Computed values

Calculations on Pb2ZrSnO6 [Amm2] with GGA-PBE yield a hole eff. mass (directional harmonic avg.) of 0.613 m_e.
With GGA-PBEsol, we obtain for In3Al [P4/mmm] a lowest ω_opt(Γ) (< 0 if imaginary) of 37.74 cm-1.
When unstrained ZnGa2Se4 (defect chalcopyrite, I-4) is measured, the density is 5.21 g/cm³ (structure uncertain). With GGA-PBEsol, we obtain for ZnGa2Se4 [Ama2] (biaxial ε∥ = -1%, (001) plane) a unit cell dimension a of 7.703 Å, a lattice parameter b of 7.692 Å, a c lattice constant of 11.00 Å, a volumetric mass density of 5.305 g cm⁻³, a nearest-neighbor distance averaged over all atoms of 2.401 Å and a d_min(Se–first shell) of 2.365 Å.
Calculations on RhCuAl2 [P4/mmm] (+2% biaxial strain in (001), no Poisson relaxation) with GGA-PBEsol yield a nearest-neighbor distance averaged over all atoms of 2.609 Å, a d_min(Al–first shell) of 2.608 Å and a longest Al bond length in the first coordination shell of 2.612 Å.
With GGA-PBE, we obtain for Ni5S8 [C2/m] an average distance from the S site to its first coordination shell of 2.304 Å.
Experiment gives FeSi (P213) a formation enthalpy of -19 kcal/mol (298 K). With GGA-PBE, we obtain for FeSi [P6/mmm] a formation energy per atom of -0.3 eV/atom.
Calculations on PbCdS2 [P3m1] (at 1.5 GPa) with PBE0 yield a calculated energy band gap of 2.4 eV.
With PBE0, we obtain for HfSiC2 [P63mc] (on the lattice of TiSiC2) a calculated energy band gap of 2.3 eV.
Calculations on Fe3PtNi4 [R-3m] with MACE-MPA-0 (machine-learned potential) yield a volume per atom of 12 Å^3/atom.
Measurements on S (Fddd) find a volume of 25.76 Å³/atom (298 K, diffraction). Calculations on S [Cmmm] with r²SCAN yield a volume per atom of 17 Å^3/atom.
With PBE+D3(BJ), we obtain for Sn2Pt2S7Se [P3m1] a unit cell dimension a of 3.634 Å, a c lattice constant of 21.37 Å, a volumetric mass density of 6.326 g cm⁻³ and a nearest-neighbor distance averaged over all atoms of 2.498 Å.
With GGA-PBE, we obtain for CoNi3Si4 [Pm] a formation energy per atom of -0.5 eV/atom.
Calculations on MgCuPI [P4/mmm] with GGA-PBE yield a formation energy per atom of -0.1 eV/atom.
Calculations on Si2GeC [Cm] (at 8 GPa) with GGA-PBEsol yield a unit cell dimension a of 12.32 Å, a lattice parameter b of 3.342 Å, a c lattice constant of 6.061 Å, a volumetric mass density of 4.132 g cm⁻³, a nearest-neighbor distance averaged over all atoms of 2.001 Å and a d_min(Ge–first shell) of 2.254 Å.
With GGA-PBEsol, we obtain for VMoSi4 [Cmmm] a volume per atom of 13 Å^3/atom.
Calculations on WMoSe2Te2 [P-6m2] (biaxial ε∥ = +1%, (0001) plane) with GLLB-SC (remark: doubtful) yield a hole eff. mass (directional harmonic avg.) of 0.937 m_e.
Experimentally, SrRuO3 (Pnma) at ambient pressure has a volume of 12.08 Å³/atom (diffraction). Calculations on cubic SrRuO3 (pressure: 3 GPa) with GGA-PBEsol (remark: not the ground state) yield a volume per atom of 12 Å^3/atom.
When EuSn3 (AuCu3 type, Pm-3m) is measured, the formation enthalpy is -50.48 kcal/mol. Calculations on EuSn3 [P4/mmm] with GGA-PBEsol yield a formation energy per atom of -0.6 eV/atom.
With PET-OMAD-S (machine-learned potential), we obtain for YPb2TaO6 [Amm2] (+4.5% uniaxial strain along [010]) a volume per atom of 16 Å^3/atom.
With r²SCAN, we obtain for GaSc5N6 [P-6m2] (+3% uniaxial deformation along [0001], cell otherwise fixed) an electron effective mass m* of 0.59 m_e.
With r²SCAN, we obtain for Nb3VCN3 [Pmm2] a density of states within about 0.2 eV of the Fermi energy of 0.511 states/eV per atom.
With optB88-vdW, we obtain for Tl2Ga2SbBi3 [Pm] (remark: doubtful: it relaxed to a cell whose proportions differ from the given one's by over 8%) a formation energy per atom of 0.1 eV/atom.
Calculations on RbGaF4 [I-4m2] with PET-MAD-S 1.6 (machine-learned potential) yield a bulk modulus B of 24 GPa.
Calculations on LaRh2Ge2 [I4/mmm] with GGA-PBE yield a density of states within about 0.2 eV of the Fermi energy of 0.529 states/eV per atom.